DFT results

[r²SCANh] Föppl-structure lithium peroxide: calculated widest gap near the Fermi level = 3.745 eV, calculated gap between filled and empty levels = 3.745 eV [measured: optical gap 3.0 eV (powder, 295 K, UV/Vis diffuse reflectance)]
[GGA-PBE] cubic ordered CoAl0.75Ga0.25 (Im-3m): volume = 12 Å³ per atom
[GGA-PBEsol] hexagonal V3Ga3N8 (P-6): lattice constant a = 8.137 Å, lattice constant c = 3.134 Å
[r²SCAN] rhombohedral CaSiGe (11-20) surface (R3m), thickness t = 7.8 Å: work function = 3.2 eV
[r²SCAN+D3(BJ)] monoclinic SnHfSe2Te2 (Pm), sheet, 1-layer-thick film: mean distance to the nearest neighbour = 2.736 Å, height between the outermost atoms = 3.508 Å, lattice constant a = 3.828 Å, lattice constant b = 6.985 Å
[HSE03] WMoS4 (P-6m2), neutral Mo vacancy, under +3% of biaxial strain in the (0001) plane, 24-atom cell (remark: doubtful: the moment doesn't fit the electron count, so bands are partly filled on this k-mesh): calculated gap between filled and empty levels = 0.000 eV, net spin moment of the cell = 1.5 μB, largest spin moment on one atom = 0.189 μB
[GFN1-xTB (tight binding)] monoclinic AlGa2BAs4 (Pm): volume = 20 Å³ per atom
[GGA-PBEsol] trigonal ordered Sn0.25Ge0.625Si0.125 (P3m1), neutral vacancy on the Ge sublattice (V(Ge)) (site 1 of 5), (0001)-oriented, in-plane biaxial strain of -2.4%, supercell size 32 atoms: calculated gap between filled and empty levels = 0.000 eV
[r²SCAN] tetragonal lanthanum vanadate, substitutional N impurity at the O site (N(O)), with 12.5% nitrogen (remark: doubtful): largest spin moment on one atom = 0.567 μB
[r²SCAN] monoclinic GaAlBeO4 (P21/m): volume = 11 Å³ per atom
[GGA-PBEsol] trigonal Al6C3SeS2 (P31m): calculated band gap = 1.6 eV
[r²SCAN+D4] rhombohedral indium fluoride (11-20) surface (R-3c), thickness t = 8.1 Å: ionization potential = 10.0 eV
[PBE+D3] rhombohedral BiSbI6 (R3): mean electron mass = 0.50 electron masses
[SevenNet-l3i5+D3(BJ) (machine-learned potential)] tetragonal CdCu2SiSe4 (I-4), substitutional Bi impurity at the Cd site (Bi(Cd)), 1-in-4 replacement: substitution energy = 1.2 eV
[HSE] cubic silver oxide (1 1 1) surface, thickness t = 10.9 Å: calculated band gap = 1.4 eV [measured: bulk Ag2O (Pn-3m): band gap 1.4 eV (direct, approximate)]
[MACE-MPA-0 (machine-learned potential)] SnSi2C3 (Cm), Ga substituting for Si (site 1 of 4), 1 in 8: substitution energy = 0.9 eV
[DFT-LDA] orthorhombic Ga4P2AsSb (Amm2), substitutional Ge impurity at the As site (Ge(As)), 1-in-4 replacement: calculated gap between filled and empty levels = 0.000 eV
[DFT-LDA] LiGaS2 (Pna21), neutral S vacancy (site 2 of 2), 32-atom cell: calculated widest gap near the Fermi level = 2.325 eV, calculated gap between filled and empty levels = 2.325 eV [measured: LiGaS2 (Pna21): optical gap 4.02 eV (at 80 K, from a Tauc plot of absorption, on a single crystal)]
[r²SCAN] Zr2CS MAX phase (P63/mmc), B substituting for C, 1 in 8: density of states within about 0.4 eV of the Fermi level = 0.204 states/eV per atom
[GGA-PBE] monoclinic NaKH2Se2 (Pm): hole mass (harmonic mean over directions) = 0.782 m_e
[WC] zinc-blende indium phosphide (1 1 0) surface (F-43m), thickness t = 6.2 Å: ionization potential = 5.2 eV [measured: ionisation energy 5.85 eV ((110) face, photoemission)]
[GGA-PBEsol] monoclinic ordered Hf0.8Zr0.2C (1 1 0) surface (C2/m), thickness t = 12.3 Å: surface energy = 3.8 J/m²
[PET-MAD-S 1.6 (machine-learned potential)] Nb2SC MAX phase (11-20) surface, thickness t = 4.9 Å: surface energy = 2.0 J/m²
[SevenNet-l3i5 (machine-learned potential)] tetragonal CuNiCo2 (I4/mmm): elastic constant C44 = 122.6 GPa, Poisson's ratio (Hill average) = 0.344, longitudinal speed of sound in a polycrystal = 6.260 km/s, transverse speed of sound in a polycrystal = 3.051 km/s, elastic Debye temperature = 457.4 K
[PW91] CdSnMoO6 (P312), neutral O vacancy, 27-atom cell (remark: doubtful: the moment doesn't fit the electron count, so bands are partly filled on this k-mesh): net spin moment of the cell = 1.882 μB, largest spin moment on one atom = 0.467 μB
[HSE06@PBE] tetragonal TlCsClI (1 1 0) surface (P4mm), thickness t = 17.1 Å: calculated smallest direct gap = 3.326 eV
[GGA-PBEsol] Li3N (P6/mmm), neutral Li interstitial, 32-atom cell (remark: doubtful): net spin moment of the cell = 0.333 μB, largest spin moment on one atom = 0.006 μB
[SevenNet-0 (machine-learned potential)] orthorhombic NiFeB2 (0 1 0) surface (Pmn21), thickness t = 10.2 Å: surface energy = 1.5 J/m²
[r²SCAN] monoclinic TiGeSi2O8 (C2): static permittivity = 5
[mBJ] monoclinic Al4ScYN6 (Cm): calculated widest gap near the Fermi level = 3.544 eV, calculated gap between filled and empty levels = 3.544 eV
[PBE+D3(BJ)] trigonal Zr2Hf3S5Te5 (P3m1): density of states within about 0.4 eV of the Fermi level = 0.262 states/eV per atom
[GGA-PBEsol] face-centered cubic nickel (1 1 0) surface, thickness t = 3.7 Å: work function = 4.6 eV [measured: work function 5.04 eV (fcc, single crystal, (110) face, photoemission)]